PET-OMAD-S (machine-learned potential) predicts that MoTiN2 [P4/mmm] has a formation enthalpy of -1.1 eV atom⁻¹. PBEsol gives a two-dimensional crystal of germanium monotelluride (biaxial strain ε$_∥$ = +0.5%) a calculated VBM–CBM gap of 0.7 eV. PBE predicts that RuIr$_2$Co [#12] ((001) biaxial strain, ε = +0.8%) has a longest Ir–X distance (X = first-shell neighbor) of 2.710 Å and a perpendicular strain ε$_⊥$ along the (001) normal of -0.525 %. rVV10 predicts that MoSeTe [#164] has a bulk modulus B$_0$ of 44 GPa. PET-OMat-S (machine-learned potential) predicts that tetragonal Sr2HfNbO6 [P4/mmm, tetragonal] (+1.5% uniaxial strain along [001]) has an atomic volume of 14 A^3/atom. HSE06@PBE gives CdLu$_2$S$_4$ thiospinel a calculated min. direct gap of 2.125 eV. In experiments on it, the band gap is 2.5 eV (powder, 300 K, optical). PBE predicts that Cu3TaSe4 [P-43m] (on the lattice of Cu3TaS4) (remark: without LO-TO splitting) has a highest-frequency Γ mode without LO–TO splitting of 277 cm^-1. vdW-DF2 gives SiAl$_2$ [#164] (constrained to the GaAl$_2$ lattice) (remark: doubtful: the k-mesh, or the interpolation on it, may be too coarse) an electronic DOS in a window of about ±0.2 eV centered on the Fermi energy of 0.443 states/eV per atom. rVV10 gives hcp elemental silver [#194] ((11-20) biaxial strain, ε = +1.5%) an atomic volume of 18 A^3/atom. Measurements on unstrained Ag (P63/mmc) find a volume of 17.81 Å³/atom (diffraction). PBE gives Al$_2$AsSb [#160] a harmonic mean of the directional hole effective masses of 0.198 m_0. PBEsol predicts that Ag$_4$CuAl$_5$ [#187] (P = 1.5 GPa) has an atomic volume of 15 A^3/atom. PBE gives B2 MgAg an electronic DOS in a window of about ±0.2 eV centered on the Fermi energy of 0.288 states/eV per atom, a Drude plasma energy ħω_p averaged over directions of 8.395 eV and a direction-averaged ρλ of 9.306 10⁻¹⁶ Ω m². SevenNet-0 (machine-learned potential) predicts that Ba2RuNbO6 [Pmmm] has a bulk modulus B$_0$ of 146 GPa. MACE-MPA-0 (machine-learned potential) predicts that FeVO$_3$ [#161] (remark: without LO-TO splitting) has a highest-frequency Γ mode without LO–TO splitting of 537 cm^-1. HSE06@PBE gives Al$_4$Te$_2$SeS [#6] ((100) biaxial strain, ε = +0.5%) a calculated VBM–CBM gap of 2.1 eV. LDA predicts that AgBiF$_4$ [#166] (remark: without LO-TO splitting) has a highest-frequency Γ mode without LO–TO splitting of 419 cm^-1.